r²SCAN+rVV10 run on wurtzite CdTe (#186) finished: volume = 34.7 Å³/atom; vs experiment: CdTe (F-43m): volume = 34.01 Å³/atom (diffraction)
r2SCAN run on tetragonal As2F2OSr2Ti2 (#139), (101) face, top layer F, then Sr, from the bulk band edges finished: ionization energy = 2.32 eV
r²SCAN+rVV10 with HSE06 band edges run on Sr3SnAs4 (Pnma), interstitial H, in the growth that favours it most finished: formation energy with Fermi level in mid gap = 1.23 eV
r2SCAN run on Ba3Zn4Si2 (C2/m), (20-1) surface, ending in Zn over Ba finished: work function = 3.14 eV
r²SCAN+U run on triclinic Co2O10P3 (#2), (01-1) face, top layer O, then Co2O3 finished: tensile surface stress averaged over directions = 0.4 N/m
r2SCAN run on zinc-blende SiGe (F-43m), Ga on Si's site next to Sb on Si's site, an ordered alloy finished: lowest energy found relative to the nearest pair (charge 0, 5.55 Å apart) = 0.07 eV
r²SCAN+rVV10 run on hexagonal AsKZn (#194), (11-24) face, top layer AsKZn, then AsKZn finished: tensile surface stress averaged over directions = 0.2 N/m
r2SCAN run on monoclinic MoNaO5Sb (#14), (110) face, top layer O, then O, O, Mo and MoSbO, from the bulk band edges finished: electron affinity = 4.32 eV
r2SCAN run on orthorhombic CPV3 (#63), dilute O-on-C substitution (O_C) finished: heat of solution at saturation = 0.80 eV, change of volume = -0.4 Å³ per solute atom
PBE0 run on monoclinic HfO2, F–In complex (F_i–In_Hf) (remark: In_Hf–F_i(0) can rearrange into a lower defect; the host may rearrange around In_Hf–F_i(0); In_Hf–F_i can rearrange into a lower defect) finished: transition level above valence band (0/-2) = 2.21 eV
HSE06 run on monoclinic F6RhTl (#12) finished: calculated layer band gap = 2.91 eV
DD-RSH-CAM run on tetragonal CuGaS4Zn2 (#121), N-on-S substitution (N_S) (remark: further charges may be stable) finished: transition level above valence band (0/-1) = 1.87 eV, transition level below conduction band (0/-1) = 1.49 eV
r2SCAN run on PbFCl-type FLaS, neutral S vacancy (V_S), S-rich finished: unrelaxed formation energy = 4.63 eV
r²SCAN+rVV10 on a learned potential's paths run on SnGeTe2 (R3m), Sn migration by the interstitial mechanism, charge: 2, path: the easiest that leads in all three directions finished: migration barrier in all three directions = 1.88 eV
PBE0 run on monoclinic GaInO4Zn (#10), F–Li complex (F_i–Li_Zn), ordered alloy (remark: Li_Zn–F_i can rearrange into a lower defect; F_i(+1) can rearrange into a lower defect; F_i can rearrange into a lower defect) finished: binding energy (positive if they attract) (Li_Zn(0) + F_i(+1) → Li_Zn–F_i(+1)) = 0.46 eV
r2SCAN run on zinc-blende InP (F-43m), Mg on In's site next to P on In's site finished: binding energy (positive if they attract) (Mg_In(-1) + P_In(+2) → Mg_In–P_In(+1)) = 0.58 eV, binding energy (positive if they attract) (Mg_In(-1) + P_In(+1) → Mg_In–P_In(0)) = 0.36 eV, binding energy (positive if they attract) (Mg_In(-1) + P_In(0) → Mg_In–P_In(-1)) = 0.14 eV
r²SCAN with HSE06 band edges run on monoclinic FO2Sb (#9), F vacancy (V_F) (remark: further charges may be stable) finished: unpaired electrons (charge +1) = 0.00, unpaired electrons (charge 0) = 1
r²SCAN with HSE06 band edges run on alpha-Mg2O7V2 (#14), Mo-on-vanadium substitution (Mo_V), 4e Wyckoff site, (x, y, z) = (0.36, 0.74, 0.03) (remark: further charges may be stable) finished: transition level above valence band (+1/0) = 3.63 eV, transition level below conduction band (+1/0) = 1.15 eV
HSE06 run on tetragonal As2BaMn2 (#139), (001) face, top layer half a plane of Ba, then As, from the bulk band edges (remark: The ionisation energy lies outside the usual range, so it may be wrong) finished: ionization energy = 1.69 eV
HSE06 run on tungstenite (S2W) (#194), S vacancy (V_S) finished: transition level above valence band (0/-1) = 1.30 eV, transition level below conduction band (0/-1) = 0.36 eV
r²SCAN with HSE06 band edges run on orthorhombic Cl2O2U (#62), F-on-O substitution (F_O), Wyck. 4c, x/a = 0.3, y/b = 0.25, z/c = 0.94 (remark: further charges may be stable) finished: transition level above valence band (+1/0) = 1.33 eV, transition level below conduction band (+1/0) = 2.10 eV
r²SCAN+U run on Fe(BF4)F (C2/c), (001) surface, ending in half a plane of Fe over F, from the bulk band edges finished: electron affinity = 2.84 eV
r2SCAN run on LaCo6Si4 (P-6m2), (20-21) surface, ending in CoSi over Co finished: work function = 4.01 eV
r²SCAN+rVV10 with HSE06 band edges run on monoclinic Ba3In2P4 (#15), In vacancy (V_In) (remark: further charges may be stable) finished: zero phonon line (electron capture at charge +1) = 1.05 eV, relaxation energy (electron capture at charge +1) = 0.68 eV, mean phonon energy (electron capture at charge +1) = 12 meV, lower bound on the Huang Rhys factor (electron capture at charge +1) = 56.0, classical barrier to nonradiative capture (electron capture at charge +1) = 0.05 eV
r2SCAN run on rhombohedral F2HLi (#166), (01-12) face, top layer F, then LiH finished: outer atoms move out from slab middle (F) = -0.07 Å
HSE06 run on zincblende AsGa (#216), vacancy–Cu complex (V_As–Cu_Ga) finished: metastable transition level above valence band (+1/0) = 0.75 eV, metastable transition level below conduction band (+1/0) = 0.60 eV, metastable transition level above valence band (0/-1) = 0.30 eV, metastable transition level below conduction band (0/-1) = 1.05 eV, metastable transition level above valence band (-1/-2) = 1.34 eV, metastable transition level below conduction band (-1/-2) = 0.01 eV
r²SCAN with HSE06 band edges run on triclinic Bi6O20P4Sr (#2), Sn-on-Bi substitution (Sn_Bi), Wyckoff position 2i (0.19, 0.7, 0.67), at the chemical potential limit that most favours the defect (remark: further charges may be stable) finished: formation energy with Fermi level in mid gap = 1.21 eV
HSE06 run on monoclinic ordered Hf0.5Zr0.5O2 (#7), Ti-on-Hf substitution (Ti_Hf), ordered alloy finished: net spin moment (charge +1) = 1 μB, net spin moment (charge 0) = 0 μB, net spin moment (charge -1) = 1 μB, net spin moment (charge -2) = 2 μB
r2SCAN run on Fe2VSi (Fm-3m), (110) surface, ending in Fe2VSi over Fe2VSi finished: moment within spheres of topmost atoms (Fe) = 2.20 μB
r²SCAN+rVV10 run on W0.872Sn0.128S2 (#160), random substitutional alloy (remark: The semilocal gap was 0.05 eV narrower at other k-points than at the end members' valleys, so the gap is too wide by about that) finished: mixing energy = 95.1 meV/atom, interaction parameter = 2.554 eV per shared site, density = 7.06 g/cm³, volume above Vegard's law = 0.6 %
r²SCAN with HSE06 band edges run on orthorhombic In2O5Ra2 (#46) finished: p type limit above valence band = 0.42 eV, n type limit below conduction band = -0.59 eV
r²SCAN with HSE06 band edges run on triclinic ordered Ge0.3125Si0.6875 (#1), Al-on-Ge substitution (Al_Ge), Wyckoff site 1a, x = 0.49, y = 0.43, z = 0.69 finished: transition level above valence band (0/-1) = 0.03 eV, transition level below conduction band (0/-1) = 1.05 eV